Calculated properties

NaBiSe₂ (R3̄m, rhombohedral); PET-OMAD-S (machine-learned potential); mean atomic volume 26.4 A^3/atom
NbRu₃Al₂ (P3̄m1, trigonal); optB88-vdW; mean atomic volume 14.6 A^3/atom
NaCl-type strontium sulphide; r²SCAN+D3(BJ); mean atomic volume 27.2 A^3/atom [measured: volume 27.14 Å³/atom (diffraction)]
rock salt NaCl (Fm3̄m, cubic); PW91; mean atomic volume 23.1 A^3/atom [measured: volume 22.43 Å³/atom (diffraction)]
InGaPAs (P3m1); DFT (PBEsol); mean atomic volume 24.0 A^3/atom
rock salt cesium hydride; PET-OMAD-S (machine-learned potential); mean atomic volume 30.6 A^3/atom [measured: volume 32.40 Å³/atom (diffraction)]
WVC₂ (P6̄m2, hexagonal); DFT (PBEsol); mean atomic volume 9.7 A^3/atom
CaNiCl3 (Pm-3m); DFT (PBE); mean atomic volume 20.8 A^3/atom
GaInN₂ (R3̄m, rhombohedral); revPBE; mean atomic volume 11.5 A^3/atom
CsLaS₂ (R3̄m, rhombohedral); PET-OMAD-S (machine-learned potential); mean atomic volume 31.4 A^3/atom
TiSi₃C₄ (P4̄m2, tetragonal); DFT (PBE); mean atomic volume 11.2 A^3/atom
ZrLi (Pm3̄m, cubic); DFT (PBEsol); mean atomic volume 18.3 A^3/atom
rock-salt RbH (Fm-3m); r2SCAN meta-GGA; mean atomic volume 26.7 A^3/atom [measured: volume 27.35 Å³/atom (298 K, diffraction)]
AgAl (P6₃/mmc, hexagonal); DFT-LDA; mean atomic volume 15.8 A^3/atom [measured: AgAl (R-3m): volume 17.18 Å³/atom (diffraction)]
TaTiMo2 (Cmm2); DFT (PBEsol); mean atomic volume 16.0 A^3/atom
zirconium dioxide (P4₂/nmc, tetragonal), external pressure of 7.5 GPa; DFT-LDA; mean atomic volume 10.5 A^3/atom [measured: ZrO2 (P42/nmc) at ambient pressure: volume 11.16 Å³/atom (diffraction)]
CsCl-type rhodium aluminide; DFT (PBEsol); mean atomic volume 13.1 A^3/atom
MgCdTe₂ (P4̄m2, tetragonal); DFT (PBE); mean atomic volume 35.2 A^3/atom
SiGe (P-3m1); GFN1-xTB (tight binding); mean atomic volume 23.0 A^3/atom
zinc-blende GaP (F-43m); GFN1-xTB (tight binding); mean atomic volume 22.5 A^3/atom [measured: volume 20.24 Å³/atom (diffraction)]
Ti3Al (P63/mmc), at 1.5 GPa; DFT-LDA; mean atomic volume 15.4 A^3/atom [measured: Ti3Al (P63/mmc) at ambient pressure: volume 16.72 Å³/atom (300 K, diffraction)]
RbBiS₂ (R3̄m, rhombohedral); DFT (PBEsol); mean atomic volume 28.0 A^3/atom
antifluorite sodium selenide (Fm3̄m, cubic), +2% biaxial strain parallel to (001); PBE+D3(BJ); mean atomic volume 26.3 A^3/atom [measured: unstrained Na2Se (Fm-3m): volume 26.31 Å³/atom (diffraction)]
lithium iodide (Fm3̄m, cubic); DFT (PBEsol); mean atomic volume 25.7 A^3/atom [measured: volume 27.00 Å³/atom (diffraction)]